PBE predicts that the (010) surface of O4SiSn (Cmmm, no. 65) (6.4 Å thick film) (remark: doubtful: it includes the strain energy of another functional's geometry) has a surface energy of 0.88 J/m2.
In experiments on bulk C2Na2Pd (P-3m1), the smallest direct gap is 2.09 eV (powder, diffuse reflectance). PBEsol predicts that the (11-20) surface of C2Na2Pd (P-3m1, no. 164) (4.5 Å thick film) has a calculated smallest direct gap of 1.258 eV.
SevenNet-l3i5 (machine-learned potential) gives indium at the tin position in SnTe4Ti (P3m1, no. 156) (1 of 4 replaced) (remark: doubtful: it includes the strain energy of another functional's geometry) a substitution energy of -0.21 eV.
PBE predicts that AlGaIn2O6 (R3, no. 146) (remark: doubtful: it includes the strain energy of another functional's geometry) has an energy of mixing from InGaO3 and InAlO3 in the R3c structure of 3.211 meV/atom.
r2SCAN predicts that a (10-10) film of AuZnGa (about 12 Å thick (on the ordered crystal's own axes), with Hg for the outermost Au) has a density of states within about 0.2 eV of the Fermi level of 0.338 states/eV per atom.
PBEsol predicts that A15 Nb3Al (Pm-3n) has a volume of 17.0 Å³/atom.
In experiments on Cs2SnI6 (Fm-3m), the volume is 43.67 Å³/atom (293 K, diffraction). PET-MAD-S 1.6 (machine-learned potential) gives dicesium tin hexaiodide double perovskite a volume of 44.9 Å³/atom.
PET-OMat-S+D3(BJ) (machine-learned potential) gives CdHgSSe (R3m, no. 160) a formation energy of -0.38 eV/atom.
PBE predicts that a neutral arsenic-on-silicon antisite in AsFeSi (F-43m, no. 216) (24 atoms per supercell, pure elements as reference) has a formation energy of 0.23 eV.
When Rb2TeCl6 (Fm-3m) is measured, the refractive index is 1.867 (K2PtCl6 type, at 589 nm). r2SCAN gives rubidium hexachlorotellurate(IV) (Rb2TeCl6) (Fm-3m, no. 225) a mean electronic relative permittivity of 3.167, a long-wavelength refractive index (mean over directions) of 1.780 and a birefringence (extraordinary less ordinary index) of 0.000.
PET-OMAD-S (machine-learned potential) gives neutral interstitial boron in fcc titanium (27 atoms per supercell, pure elements as reference) a formation energy of -0.25 eV.
PBEsol predicts that the (010) surface of PdPtSi2 (P2_1/m, no. 11) (7.2 Å thick film) (remark: doubtful: it includes the strain energy of another functional's geometry) has a surface energy of 1.75 J/m2.
In experiments on bulk PbWO4 (I41/a), the optical gap is 4.2 eV (room-temperature reflectance maximum). PBE predicts that the (001) surface of tetragonal lead tungsten oxide (6.0 Å thick film) has a calculated smallest direct gap of 2.727 eV.
HSE06 predicts that the (11-20) surface of InAlAsSb (P3m1) (13.0 Å film) has an electron affinity of 3.85 eV.
PBEsol gives a (100) thin film of hafnium(IV) oxide (HfO2) (roughly 10 Å in thickness, outermost O sites occupied by Se) a mean distance to the nearest neighbour of 2.115 Å, a height between the outermost atoms of 11.17 Å and a distance from a replaced site to the nearest atom of the rest of the film of 2.520 Å.
HSE06@PBE gives the (11-20) surface of AlAs3Ga2 (P3m1, no. 156) (4.0 Å thick film) an ionization potential of 5.77 eV.
LDA predicts that a sheet of SnO (Pmn21) (2 layers) (remark: doubtful) has a hole mass (harmonic mean over directions) of 2.977 m_e.
PBE gives NbSiC2 (Cm) (under +1.2% of biaxial strain in the (11-20) plane (on the ordered crystal's own axes)) a lattice constant a of 5.642 Å, a lattice constant b of 3.195 Å and a lattice constant c of 11.15 Å.
PBEsol gives the (100) surface of Ge2Si2TiZr (C2, no. 5) (6.5 Å thick film) a surface energy of 1.74 J/m2.
PBE gives O2SnSr (P2_1/m, no. 11) a calculated band gap of 1.80 eV.
B3LYP predicts that antifluorite sodium monoxide has a calculated band gap of 3.88 eV.
r2SCAN predicts that phosphorus at the sulfur position in O3-type sodium thiochromite (25% P-doped) (remark: doubtful: the moment doesn't fit the electron count, so bands are partly filled on this k-mesh) has a net spin moment of the cell of 5.437 μB and a largest spin moment on one atom of 3.046 μB.
PBE+rVV10L predicts that AsMnRu (P-62m, no. 189) has a density of states within about 0.4 eV of the Fermi level of 0.571 states/eV per atom, a spin polarisation near the Fermi level of -28.80 % and a largest spin moment on one atom of 3.591 μB.
PBEsol gives the (010) surface of Mo3TaTi2 (Cmmm, no. 65) (9.2 Å thick film) a mean distance to the nearest neighbour of 2.667 Å, a distance between the film's outermost nuclei of 6.939 Å and a shortest distance between two atoms of 2.649 Å.